CdCr2S4 thiospinel
functional: r2SCAN+rVV10
cohesion energy: 4.04 eV per atom

InVO4 (Cmcm)
functional: PBE, Reuss's bound, as under hydrostatic pressure
bulk modulus B: 73 GPa
observed: bulk modulus 69 GPa (powder, synchrotron X-ray diffraction in a diamond-anvil cell)

stephanite (Ag5SbS4)
functional: MS2
remark: it relaxed far from the starting structure
formation enthalpy: -0.05 eV per atom

rock-salt NaF (Fm-3m)
functional: DFT-PBEsol
highest zone-center phonon frequency with LO-TO splitting: 401 cm-1
wavenumber of the LO mode at the zone centre: 401 cm-1
observed: zone-centre LO phonon 414 cm⁻¹ (infrared reflectivity oscillator fit)

pyrite-type RuO2
functional: DFT-PBEsol
single-crystal elastic constant C33: 504 GPa
single-crystal elastic constant C44: 174 GPa
single-crystal elastic constant C66: 174 GPa
observed: C44 144 GPa (cubic Pa-3, Brillouin scattering)

pyrochlore La2Hf2O7 (Fd-3m)
functional: MS2
lattice parameter along the a axis: 10.728 Å
observed: a = 10.77 Å (pyrochlore)

rutile-type OsO2
functional: optB88-vdW
m_spin(Os): 0.00 μB

ferroelectric LiTaO3
functional: RPBE
lattice parameter along the a axis: 5.248 Å
length of lattice vector c: 14.044 Å
observed: a = 5.155, c = 13.784 Å (undoped, melt Li/Ta 0.951, powder X-ray diffraction)

AgInTe2 (I-42d)
functional: HSE06+D3
calculated band gap: 1.12 eV
observed: band gap 0.95 eV (chalcopyrite, thermal gap at 0 K)

pyrochlore Sn2Ta2O7, r2SCAN-optimized structure
functional: r2SCANh
calculated E_g (direct): 2.38 eV

KBiSe2 (R-3m)
functional: BEEF-vdW
calculated band gap: 1.17 eV
observed: band gap 1.09 eV (powder, diffuse reflectance)

Sr2SnSe5 (P21212)
functional: PBE+D3
lattice parameter along the a axis: 12.092 Å
lattice parameter b: 16.426 Å
length of lattice vector c: 8.521 Å
observed: a = 12.057, b = 16.583, c = 8.639 Å (293 K, diffraction, on the paper's own axes)